Computed values

When TaNbSi2C4 [P3m1] (-2.4% uniaxial strain along [11-20]) is calculated with PBEsol+DMFT, the calculated band gap is 0.00 eV. When IrRu [Pmma] is calculated with HSE, the calculated band gap is 0.00 eV. We ran HSE06+D3 on CNH6F [R3m] (+1.5% biaxial strain in the (0001) plane) and found that its calculated band gap is 8.00 eV. When Na3TeF [Pm-3m] is calculated with HSE, the calculated band gap is 3.11 eV. When SrO3 [Aea2] (on the lattice of CaO3) is calculated with GGA-PBEsol, the calculated band gap is 2.18 eV. When AlInCdSe3Te [P1] is calculated with HSE, the calculated band gap is 2.13 eV. When 1T-NbTe2 [P-3m1] (+0.75% uniaxial strain along [11-20]) is calculated with r2SCAN+D3(BJ), the calculated band gap is 0.00 eV. As measured, unstrained NbTe2 (C2/m) has a band gap of 0 eV (a metal, no gap). When Ni3RuSi8 [Pm-3m] (+2.4% biaxial strain in the (001) plane, other dimensions held) is calculated with HSE, the calculated band gap is 0.00 eV.